The (101) face of Ir3Nb2Mg (space group P4/mmm, No. 123) (11.3 Å slab) was studied in HSE06 (remark: doubtful: it includes the strain energy of another functional's geometry), where its specific surface energy equals 2.42 J/m².
Within r²SCAN, Ti substituting for Y in YLuO3 (space group R-3) (1 in 6) is found to have a total spin moment m_s of the cell of 1 μB and a largest local spin magnetic moment μ_spin of 0.740 μB.
Within r²SCAN+D3(BJ), PtTaTe5 (space group P2_1/m, No. 11) is found to have a lattice constant a of 3.735 Å, a b-axis length of 15.50 Å and a c of 7.020 Å.
MoSSe (space group R3m, No. 160) was studied in LDA, where its computed bandgap energy equals 0.71 eV. As measured, MoSSe (P3m1) has an optical gap of 1.68 eV (film, 1 layer, photoluminescence).